Simulation summary

- TaNb2C3 (space group P-6m2): DFT-PBE minimum optical phonon frequency ω_min at the Γ point (imaginary modes negative) 79.41 1/cm
- rock-salt PbSe (space group Fm-3m): DFT-r2SCAN bulk modulus K 52 GPa; vs measured: bulk modulus = 48.5 GPa
- cubic SrSnO3 (space group Pm-3m): WC calculated energy gap 1.20 eV; vs measured: SrSnO3 (Pnma): band gap = 4.16 eV
- Rb2Se3 (space group Cmc21), -1.5% [010] uniaxial strain: DFT-PBEsol calculated energy gap 0.61 eV
- orthorhombic Ba2SiO4 (space group Pnma): DFT-PBEsol volume 15.6 A^3/atom; vs measured: volume = 15.84 Å³/atom (diffraction)
- CoI2 (space group P4/mmm): PBE+D3(BJ) (remark: not the ground state) calculated energy gap 0.00 eV
- Ga2MnGeTe5 (space group P3m1): rev-vdW-DF2 mass density 6.306 g/cm3, mean nearest-neighbour (NN) spacing 2.753 Å, lattice parameter a 4.043 Å, c-axis length 16.84 Å, Ga-site bond length averaged over the 6 nearest neighbours 2.960 Å
- LiAg3 (space group P63/mmc), ε_biax = +3% in the (0001) plane: PBE+D3(BJ)-ATM volume 16.8 A^3/atom
- Er4Zr5Co2As4 (space group P4/mbm): DFT-PBE E_f -0.77 eV per atom
- rutile WO2: revPBE electronic DOS in a window of about ±0.2 eV centered on the Fermi energy 0.299 states/eV per atom
- ordered LiCl0.8Br0.2 (space group I4/mmm), pressurized to 4 GPa: DFT-PBEsol volume 15.4 A^3/atom
- ordered Hf0.5Zr0.5O2 (space group P-4m2), uniaxial [001] strain of -3%, laterally clamped: PW91 strain energy per atom 10.45 meV per atom, uniaxial normal stress (compression negative) -10.13 GPa